Computed values

In3Sb3SeTe8 (space group Cm), +1.6% biaxial strain in the (001) plane by PBE+D3(BJ) → volume 30.6 Å³ per atom
L12 Cu3Pd, +2% (111) biaxial strain by WC → volume 12.6 Å³ per atom; vs experimental value: unstrained Cu3Pd (Pm-3m): volume 12.56 Å³/atom (diffraction)
SnGe (space group P6_3mc, No. 186), -1.2% (11-20) biaxial strain by GFN1-xTB (tight binding) → volume 27.9 Å³ per atom
InAgLa6 (space group P-6m2, No. 187) by DFT (PBEsol) → volume 29.7 Å³ per atom
Ag3In3Sn2 (space group Pmm2), at 4 GPa by DFT-LDA → volume 20.7 Å³ per atom
Zn3Mg4O7 (space group R-3m, No. 166), R-3m site ordering, fraction of unlike pairs = 29% by DFT (PBEsol) → volume 9.5 Å³ per atom
ZrZnCu2S4 (space group I-4, No. 82) by DFT (PBE) → volume 20.3 Å³ per atom
GdVO4 (gadolinium orthovanadate) (space group I4_1/amd, No. 141), +2% (110) biaxial strain by PET-OMat-S (machine-learned potential) → volume 14.4 Å³ per atom; vs experimental value: unstrained GdVO4 (I41/amd): volume 13.86 Å³/atom (293 K, diffraction)